Simulation summary

Crystal & Symmetry & Method & Reuss-averaged bulk modulus at 300 K (PBEsol) [GPa] & experiment \\
\hline
SmRhSi$_3$ & I4mm & PBEsol, Reuss's bound at 300 K & 127 & - \\
LuNiCu$_4$ & F$\bar{4}$3m & PBEsol, Reuss's bound at 300 K & 132 & - \\
Zr$_2$CuSb$_3$ & P$\bar{4}$m2 & PBEsol, Reuss's bound at 300 K & 99.3 & - \\
HoPd2Pb & Fm-3m & PBEsol, Reuss's bound at 300 K & 104.1 & - \\
YB$_2$C$_2$ & Pbam & PBEsol, Reuss's bound at 300 K & 166.6 & YB2C2 (P4/mbm): bulk modulus 116 GPa (polycrystal) \\
Sr$_3$Mg$_3$CuHg$_2$ & P$\bar{6}$2m & PBEsol, Reuss's bound at 300 K & 32.1 & - \\
LaCr2B6 & Immm & PBEsol, Reuss's bound at 300 K & 228 & - \\
D023 hafnium trialuminide & - & PBEsol, Reuss's bound at 300 K & 107 & - \\
ordered Ga$_{0.125}$Al$_{0.875}$ & P4/mmm & PBEsol, Reuss's bound at 300 K & 71 & - \\
Y$_3$Ru & Pnma & PBEsol, Reuss's bound at 300 K & 62.2 & - \\
BaPd$_5$P$_3$ & Cmcm & PBEsol, Reuss's bound at 300 K & 124 & - \\
LuUC2 & R-3m & PBEsol, Reuss's bound at 300 K & 171.4 & - \\
GdFe$_3$B$_2$ & P6/mmm & PBEsol, Reuss's bound at 300 K & 185.7 & - \\
Al$_2$CO (aluminum monoxycarbide) & Pna2$_1$ & PBEsol, Reuss's bound at 300 K & 151.9 & - \\
YbAg$_4$ & Pnma & PBEsol, Reuss's bound at 300 K & 72.5 & - \\
cubic sodium tungsten bronze Na$_3$W$_4$O$_{12}$ & Im$\bar{3}$ & PBEsol, Reuss's bound at 300 K & 150.8 & - \\